First-principles data

## lithium zirconium nitride (Li2Zr4N5) (P-3m1)
DFT-r2SCAN results
volume: 11.2 Å³ per atom

## Cu3Sn (P63/mmc)
r2SCAN+rVV10 results
volume: 13.8 Å³ per atom
experiment: Cu3Sn (Cmcm): volume 14.29 Å³/atom (293 K, diffraction)

## Ga3Al4 intermetallic (R-3m)
DFT-r2SCAN results
volume: 16.7 Å³ per atom

## LiCu3 (Pm-3m)
DFT-r2SCAN results
volume: 11.5 Å³ per atom

## CaHfZrN3 (P3m1)
DFT-PBEsol results
volume: 12.4 Å³ per atom

## C1 F7 N1 O1 (R3m)
r2SCAN+rVV10 results
volume: 13.5 Å³ per atom

## Cs2 Mo3 S3 Se3 W3 (P-6)
r2SCAN+rVV10 results
volume: 24.5 Å³ per atom

## zinc indium nitride (ZnIn3N4) (P-43m)
DFT-r2SCAN results
volume: 14.7 Å³ per atom

## gadolinium titanium molybdenum oxide (GdTiMoO6) (Pna2_1)
r2SCAN+U results
volume: 11.8 Å³ per atom

## bismuth tantalum oxide (BiTaO4) (C2/c)
DFT-HSE06 results
volume: 13.9 Å³ per atom
experiment: BiTaO4 (Pnna): volume 13.72 Å³/atom (diffraction)

## rhenium iron boride (ReFeB) (Pnma)
DFT-r2SCAN results
volume: 10.3 Å³ per atom

## Cs7RbSn4Br6Cl18 (Cmm2)
DFT-r2SCAN results
volume: 33.0 Å³ per atom

## Al1 Cs1 F4 H2 K1 Na1 (I-4m2)
r2SCAN+rVV10 results
volume: 14.4 Å³ per atom

## InN (Pm-3n)
DFT-r2SCAN results
volume: 19.1 Å³ per atom
experiment: InN (P63mc): volume 15.39 Å³/atom (diffraction)

## In1 P1 S2 Se2 (P-4)
r2SCAN+rVV10 results
volume: 25.9 Å³ per atom

## cesium tin bismuth phosphide (Cs5SnBiP2) (P2_1/c)
r2SCAN+rVV10 results
volume: 40.7 Å³ per atom

## sodium thorium silver arsenide (NaThAgAs2) (P3m1)
DFT-r2SCAN results
volume: 25.1 Å³ per atom

## tin tungsten oxide (Sn3WO6) (C2/m)
DFT-HSE06 results
volume: 17.5 Å³ per atom

## lead tin selenide (PbSnSe2) (R3m)
DFT-HSE06 results
volume: 28.7 Å³ per atom

## Ba3IrBi intermetallic (Cmcm)
r2SCAN+rVV10 results
volume: 37.9 Å³ per atom

## tantalum vanadium oxide (Ta2V4O9) (P-3c1)
r2SCAN+U results
volume: 11.1 Å³ per atom

## copper indium aluminum oxide (CuIn2AlO5) (P-6m2)
DFT-r2SCAN results
volume: 12.1 Å³ per atom

## As1 Ni2 Si1 (Pmn2_1)
DFT-r2SCAN results
volume: 13.1 Å³ per atom

## Cs2NaPt3IrTe6 (R-3m)
r2SCAN+rVV10 results
volume: 30.4 Å³ per atom